First-principles data

Sr2AuGa3 intermetallic (space group P-6m2) | SevenNet-0 (machine-learned potential) | average volume per atom: 26 Å3/atom
Hf2Sn3S4Se6 (space group P3m1) | PET-OMat-S+D3(BJ) (machine-learned potential) | average volume per atom: 24 Å3/atom
Pd4Au intermetallic (space group Immm), (010) in-plane biaxial strain of +0.5% | EAM (force field) | average volume per atom: 15 Å3/atom
magnesium yttrium scandium nitride MgY2ScN (space group P4/mmm) | DFT (LDA) | average volume per atom: 20 Å3/atom
hafnium phosphide Hf4P (space group Pm-3m) | DFT (LDA) | average volume per atom: 22 Å3/atom
titanium tungsten chromium carbide TiWCrC3 (space group P3m1) | SevenNet-l3i5 (machine-learned potential) | average volume per atom: 10 Å3/atom
Be2CdHgTe4 (space group I-4) | DFT-r2SCAN | average volume per atom: 28 Å3/atom
ordered Mg1.5Zn0.5IrSi (space group P3m1) | HISS+SOC | average volume per atom: 16 Å3/atom
Au5Cu (space group P4/mmm) | MACE-MPA-0 (machine-learned potential) | average volume per atom: 17 Å3/atom
nickel aluminum phosphide NiAlP (space group F-43m) | HISS | average volume per atom: 13 Å3/atom
CuPbBi intermetallic (space group F-43m) | PET-OMat-S (machine-learned potential) | average volume per atom: 26 Å3/atom
hexagonal cadmium selenide | DFT-PBEsol | average volume per atom: 28 Å3/atom; vs measured: volume = 28.05 Å³/atom (diffraction)
CsAcSeTe (space group R3m) | PET-OMat-S (machine-learned potential) | average volume per atom: 43 Å3/atom
titanium molybdenum phosphide TiMoP2 (space group P-3m1) | DFT-PBEsol | average volume per atom: 14 Å3/atom
silver antimonide AgSb3 (space group R-3m) | DFT-HSE06 | average volume per atom: 26 Å3/atom
Sr2CdBi2 intermetallic (space group Cmc21) | DFT-r2SCAN | average volume per atom: 36 Å3/atom
hafnium vanadium silicide HfV2Si6 (space group C222) | DFT-PBEsol | average volume per atom: 14 Å3/atom
lithium phosphate (Li3PO4) (space group I-42m) | PET-OMat-S (machine-learned potential) | average volume per atom: 10 Å3/atom; vs measured: Li3PO4 (Pnma): volume = 9.93 Å³/atom (diffraction)
alpha-titanium (space group P63/mmc), uniaxial strain ε = +1% along [11-20] | GFN1-xTB (tight binding) | average volume per atom: 18 Å3/atom; vs measured: unstrained Ti (P63/mmc): volume = 17.66 Å³/atom (diffraction)
β-Ga2O3 (space group C2/m), -1% uniaxial strain along [010] | PET-MAD-S 1.6 (machine-learned potential) | average volume per atom: 10 Å3/atom; vs measured: unstrained Ga2O3 (C2/m): volume = 10.44 Å³/atom (273 K, diffraction)
ordered Sc0.25In0.75N (space group P-43m) | rSCAN | average volume per atom: 15 Å3/atom
ordered Cd0.5Hg0.5S (space group I-42d) | optB88-vdW | average volume per atom: 27 Å3/atom
K2CaMgAs2 (space group P-4m2) | vdW-DF3-opt1 | average volume per atom: 29 Å3/atom
LiSe3S5 (space group P1) | DFT (LDA) | average volume per atom: 20 Å3/atom
HfZrMoRh (space group P4mm) | DFT-PBEsol | average volume per atom: 17 Å3/atom
palladium aluminum silicide PdAl4Si (space group I41/amd) | SevenNet-0 (machine-learned potential) | average volume per atom: 18 Å3/atom
Ag2CuAl3 (space group P3m1) | DFT-PBEsol | average volume per atom: 15 Å3/atom
scandium zinc rhodium oxide ScZnRhO4 (space group Imma), (100) in-plane biaxial strain of -0.75% | MACE-MPA-0 (machine-learned potential) | average volume per atom: 12 Å3/atom
potassium aluminum telluride KAlTe2 (space group I4/mcm) | DFT-PBEsol | average volume per atom: 31 Å3/atom
Ga2GeSe (space group I-42d), at 2 GPa | PBEsol+D3(BJ) | average volume per atom: 22 Å3/atom
yttrium aluminum fluoride YAlF6 (space group Fm-3m) | DFT (LDA) | average volume per atom: 15 Å3/atom
Ba2MgIn3 intermetallic (space group Cm), (001) in-plane biaxial strain of -0.75% | DFT-PBEsol | average volume per atom: 31 Å3/atom